triclinic C₁₀H₁₀Cl₂ZnN₆O₂ in P1̄, No. 2
functional: rVV10
average volume per atom: 10 Å³ per atom

tetragonal PtRh₆Co in P4/mmm, No. 123
functional: PBEsol
average volume per atom: 13 Å³ per atom

B2 PdCu in Pm-3m
functional: PET-OMAD-S (machine-learned potential)
average volume per atom: 13 Å³ per atom
expt.: volume 13.34 Å³/atom (diffraction)

cubic zinc selenide in Fm3̄m, No. 225, at 8 GPa
functional: r2SCAN
average volume per atom: 17 Å³ per atom
expt.: ZnSe (F-43m) at ambient pressure: volume 22.55 Å³/atom (diffraction)

In3GaAs2Sb2 in Pmm2
functional: GAM
average volume per atom: 33 Å³ per atom

trigonal Zn₅BeSe₂Te₄ in P3m1, No. 156
functional: PET-MAD-S 1.6 (machine-learned potential)
average volume per atom: 26 Å³ per atom

tetragonal ZnCu₂GeTe₄ in I4̄, No. 82, at 6 GPa
functional: vdW-DF2
average volume per atom: 28 Å³ per atom

Zr7Cr6 in R-3m
functional: r2SCAN
average volume per atom: 17 Å³ per atom

tetragonal Al₃Mo₂ in I4/mmm, No. 139, +2.4% biaxial strain in the (001) plane
functional: HSE06
average volume per atom: 16 Å³ per atom

rhombohedral Cu₉Ca₂Sr in R3̄m, No. 166, -2% biaxial strain in the (0001) plane
functional: r2SCAN
average volume per atom: 16 Å³ per atom

orthorhombic PdNbSi in Pnma, No. 62, -1.2% biaxial strain in the (010) plane
functional: PET-OMAD-S (machine-learned potential)
average volume per atom: 15 Å³ per atom

cubic SbBi₃ in Im3̄m, No. 229
functional: r2SCAN
average volume per atom: 33 Å³ per atom